First-principles data

Within r2SCAN meta-GGA, ordered Cd0.25Hg0.75S0.25Te0.75 (Amm2) is found to have a V/N of 33 Å³ per atom.
Within PET-OMat-S (machine-learned potential), BeMgS4Zn2 (I-42m) is found to have a V/N of 19 Å³ per atom.
ZrSe2 (R-3m) was studied in rev-vdW-DF2, where its V/N equals 26 Å³ per atom.
FeMnMoZn (F-43m) ((001) plane strained biaxially by -1.5%) was studied in MS2 (remark: doubtful), where its V/N equals 13 Å³ per atom.
Within BEEF-vdW, BaZn2 (C2/c) is found to have a V/N of 28 Å³ per atom.
AgAuBr6Rb8 (Immm) was studied in HSE06 hybrid DFT, where its V/N equals 44 Å³ per atom.
In the lab, RuTa (Pm-3m) at ambient pressure shows a volume of 16.19 Å³/atom (diffraction). B2 RuTa (under an applied pressure of 4.5 GPa) was studied in DFT-LDA, where its V/N equals 15 Å³ per atom.
Within DFT (PBEsol), Pd7Ta (I4/mmm) ((110) plane strained biaxially by +3%) is found to have a V/N of 15 Å³ per atom.